Calculated properties

[r2SCAN] Ti2PSe2 [P-3m1]: volume = 20.1 Å³/atom
[r2SCAN] Ca4CuHf3O12 [P-1]: formation energy = -3.08 eV/atom
[r2SCAN] tetragonal chalcocite (copper(I) sulfide): volume = 14.5 Å³/atom; vs measured: volume = 15.02 Å³/atom (diffraction)
[r2SCAN] Mn3GaN [Pm-3m], (100) surface: surface energy = 1.15 J/m2
[PBEsol] ZrCuGe [I4/mmm, #139]: bulk modulus = 146 GPa
[r2SCAN] ordered Hf0.5Zr0.5Fe2Si(201) [P4/mmm, #123], ISPIN = 1 (remark: may be polar): surface energy = 3.03 J/m2
[r2SCAN] Nb2CuZn2Al [C2/m, #12]: net magnetic moment = 0.00 μB/atom
[r2SCAN] Pd13Si2(1-21) [P-1, #2]: surface energy = 1.50 J/m2
[r2SCAN] CoAl6(201) [Cmcm, #63], ISPIN = 1: surface energy = 1.08 J/m2
[r2SCAN] BaSrCa5Bi2SiO6 [Fmm2, #42]: net magnetic moment = 0.00 μB/atom
[r2SCAN] Mn2Fe3Si3 [Cmcm, #63]: calculated band gap = 0.00 eV
[HSE06] SrPt4P6 [R-3, #148]: calculated least direct gap = 1.51 eV, calculated band gap with spin-orbit coupling = 1.26 eV
[r2SCAN] Sc24Mg8B32F3 [P3m1, #156] (remark: the magnetic order is undecided): magnetisation = 0.01 T, size of the spin polarisation at Fermi level = 0.00 %, lead of parallel spins over the best other order = 4 meV per magnetic atom
[r2SCAN] WFeB2 [Pmc21]: volume = 9.3 Å³/atom
[r2SCAN+rVV10] Li2VF6 [R-3]: calculated band gap = 0.33 eV
[derived from a search for surface states (r2SCAN)] Sn(SO4)2 (tin(IV) sulfate) [P21/c, #14] (remark: may differ on a face or cut of like energy): share of the crystal's semilocal gap that the face keeps = 90 %